Calculated properties

| Formula | Space group | System | Theory | Remark | Result | observed |
|---|---|---|---|---|---|---|
| NpP | Pm-3m | - | rVV10 | - | E_form -0.84 eV per atom | - |
| Ni8Zr | I4/mmm | - | DFT (r2SCAN) | - | magnetic moment 0.36 μB/atom | - |
| In | Pm-3n | - | hybrid DFT (HSE06) | - | cell volume per atom 27.4 Å3/atom | In (I4/mmm): volume = 26.02 Å³/atom (diffraction) |
| C4H8N3O4As | P1 | - | HSE06+D3 | - | density ρ 2.006 g/cm^3; average distance from each atom to its closest neighbor 1.174 Å; length of lattice vector a 4.585 Å; c 6.739 Å; avg. NN distance at the As site (4 neighbors) 1.643 Å | - |
| Mn2B | I4/mcm | - | DFT (LDA) | doubtful: it includes the strain energy of another functional's geometry | E_form -0.53 eV per atom | formation enthalpy = -91.6 kJ/mol (tetragonal, 298 K) |
| ZrTaAg8 | Cmmm | - | DFT-PBEsol | - | N(E) within ~0.2 eV of E_F 0.607 states/eV per atom | - |
| Zn12ScHfY2 | P-6m2 | - | DFT-PBEsol | - | N(E) within ~0.4 eV of E_F 0.444 states/eV per atom | - |
| Ni3PdRh3Fe7 | P4mm | - | HISS | - | N(E) within ~0.4 eV of E_F 0.399 states/eV per atom; DOS spin polarization near E_F -43.58 % | - |
| Cu2Ga2Sr3O5Se2 | I4/mmm | uniaxial strain ∥ [100]: +0.5% | hybrid DFT (HSE06) | - | calculated lowest direct band-gap energy E_dir 1.062 eV | - |
| CoIrSr2Si2 | P-4m2 | - | DFT (LDA) | - | E_form -0.65 eV per atom | - |
| In3KI4 | Cmmm | - | hybrid DFT (HSE06) | - | calculated band gap 2.09 eV | - |
| AuC6F5 | Cmcm | - | HSE06+D3(BJ) | - | calculated band gap 2.71 eV | - |
| In5Au8Ni | Amm2 | - | DFT-PBEsol | - | calculated band gap 0.00 eV | - |
| Ga2Se3S2 | Cm | - | DFT (r2SCAN) | - | θ_D from elastic constants 265.5 K | - |
| PbZrTe4 | Cmc2_1 | at 1.5 GPa | DFT (LDA) | - | N(E) within ~0.4 eV of E_F 0.197 states/eV per atom | - |
| W4TaZrV2Si4 | Amm2 | - | DFT-PBEsol | - | θ_D from elastic constants 436.0 K | - |
| Ag5SbO4Te | P4/nmm | - | SevenNet-l3i5 (machine-learned potential) | - | stiffness matrix element C11 37.87 GPa; stiffness matrix element C12 54.25 GPa; stiffness matrix element C13 39.31 GPa; stiffness matrix element C33 60.56 GPa; stiffness matrix element C44 13.64 GPa | - |
| Ag5Pd4 | C2/m | - | DFT-PBEsol | - | N(E) within ~0.2 eV of E_F 0.358 states/eV per atom | - |
| HfZr3Ti4Ge4 | Amm2 | - | PET-OMat-S (machine-learned potential) | - | cell volume per atom 18.0 Å3/atom | - |
| Hg2Mg4SeTe5 | P3m1 | - | DFT-PBEsol | - | frequency of the lowest Γ-point optical mode (negative values denote imaginary frequencies) 16.99 cm-1 | - |
| Ga2AgSc2 | P4/mbm | - | SevenNet-l3i5 (machine-learned potential) | - | G_H 29.21 GPa; Hill-averaged Young's modulus 78.15 GPa; stiffness matrix element C11 112.5 GPa; stiffness matrix element C12 60.03 GPa; stiffness matrix element C13 69.51 GPa; stiffness matrix element C33 98.88 GPa | - |
| rutile MnF2 | - | - | DFT-PBEsol | - | frequency of the lowest Γ-point optical mode (negative values denote imaginary frequencies) 74.03 cm-1 | - |
| AlBiLa2O6 | I4/m | - | hybrid DFT (HSE06) | - | density ρ 7.482 g/cm^3; average distance from each atom to its closest neighbor 2.052 Å; length of lattice vector a 5.760 Å; c 8.159 Å; avg. NN distance at the Bi site (6 neighbors) 2.294 Å | - |
| Al3MoRu2 | P4/mmm | on the lattice of Ti3MoRu2 | SevenNet-0 (machine-learned potential) | - | G_H 34.71 GPa; Hill-averaged Young's modulus 95.53 GPa; stiffness matrix element C11 150.4 GPa; stiffness matrix element C12 109.0 GPa; stiffness matrix element C13 122.5 GPa; stiffness matrix element C33 151.1 GPa | - |
| CuCoBa2N2 | Pmmm | - | DFT-PBEsol | - | N(E) within ~0.4 eV of E_F 0.571 states/eV per atom; largest local magnetic moment (spin contribution) 0.761 μ_B | - |
| IrVSi | P-62m | - | MACE-MPA-0 (machine-learned potential) | - | E_form -0.64 eV per atom | - |
| PdNiSrSi | R3m | - | DFT (r2SCAN) | - | cell volume per atom 19.9 Å3/atom | - |
| SiGe | P-6m2 | -1.5% biaxial strain in the (10-10) plane | GW (G0W0 from r²SCAN) | - | calculated lowest direct band-gap energy E_dir 1.314 eV | - |
| RuPt4NiGe4 | Amm2 | - | hybrid DFT (HSE06) | - | calculated band gap 0.00 eV | - |
| Cu2ZnSiSSe3 | Cm | Cm order with 67% unlike pairs | DFT-PBEsol | - | cell volume per atom 20.0 Å3/atom | - |
| SnInAs | I4mm | - | PET-OMat-S (machine-learned potential) | - | bulk modulus B_0 28 GPa | - |
| ZnPbSSe | R3m | - | vdW-DF2 | - | calculated band gap 0.39 eV | - |